Computed values

## anatase TiO2 [I41/amd]
PET-OMAD-S (machine-learned potential) results
cell volume per atom: 11 Å3/atom
measured: volume 12.01 Å³/atom (diffraction)

## SnSiO4 [P2], +0.8% biaxial strain in the (010) plane
PBEsol results
a-axis lattice constant: 5.785 Å
b-axis lattice constant: 5.231 Å
unit-cell parameter c: 8.468 Å
density ρ: 4.139 g/cm^3
mean nearest-neighbour distance: 1.720 Å
shortest Si–X distance (X in the first shell): 1.625 Å

## PbHfSr2O6 [P4/mmm], on the lattice of Sr2HfTiO6
HSEsol results
theoretical minimum vertical band gap: 3.986 eV

## GaInY2O6 [R3], at 16 GPa
LAK results
cell volume per atom: 12 Å3/atom

## wurtzite GaAs, +1.2% uniaxial strain along [0001]
PBEsol results
a-axis lattice constant: 3.982 Å
unit-cell parameter c: 6.654 Å
density ρ: 5.257 g/cm^3
mean nearest-neighbour distance: 2.451 Å
shortest As–X distance (X in the first shell): 2.451 Å
longest As–neighbour distance in the first coordination sphere: 2.477 Å
measured: unstrained GaAs (P63mc): a = 3.989, c = 6.564 Å (powder); unstrained GaAs (zincblende, F-43m): density 5.32 g/cm³ (300 K)

## Sn4Ge3Si3 [Imm2]
PET-OMAD-S (machine-learned potential) results
cell volume per atom: 26 Å3/atom

## Sn2TeSe [P4/mmm]
rev-vdW-DF2 results
formation energy from the elements: -0.4 eV per atom

## La2TiNbO7 [Ama2]
LDA results
formation energy from the elements: -3.5 eV per atom